Task: estimate the DFT-r2SCAN result for KRh2Ge2 [I4/mmm].
Answer: V/N 20 Å^3/atom

Q: What does r²SCAN+rVV10 give for GdMg [P4/mmm]?
A: The maximum magnetic moment on an individual atom is 7.52 μB, the saturation magnetic polarisation Js is 0.00 T, the absolute spin polarisation at the Fermi level is 0.0 % and the energy advantage of parallel spin alignment over the best alternative arrangement is -10 meV per magnetic atom.
As measured, GdMg (Pm-3m) has a net moment of 2.5 μB/atom (roughly, the net moment of a canted state, at a low temperature, by magnetisation measurements).

Task: estimate the DFT-r2SCAN result for AgCuSe [C2/m].
Answer: V/N 20 Å^3/atom
In experiments on AgCuSe (Pmmn), the volume is 17.57 Å³/atom (diffraction).

Task: estimate the DFT-r2SCAN result for GdRhIrSi2 [P4/nmm].
Answer: theoretical energy gap 0.0 eV

Task: estimate the DFT-r2SCAN result for CsAg2F5 [P-1].
Answer: maximum magnetic moment on an individual atom 0.48 μB and saturation magnetic polarisation Js 0.00 T

Q: What does r²SCAN+U give for BaFeSi2O6 [I4/m]?
A: The maximum magnetic moment on an individual atom is 3.44 μB, the saturation magnetic polarisation Js is 0.00 T and the energy advantage of parallel spin alignment over the best alternative arrangement is -14 meV per magnetic atom.

Task: estimate the DFT-PBE result for CrAsS [Pmn2_1].
Answer: maximum magnetic moment on an individual atom 2.55 μB, saturation magnetic polarisation Js 0.00 T, absolute spin polarisation at the Fermi level 0.0 % and energy advantage of parallel spin alignment over the best alternative arrangement -15 meV per magnetic atom

Task: estimate the r²SCAN+U result for CaMoO3 [P-1] (element: Li).
Answer: theoretical band gap after filling with lithium 1.51 eV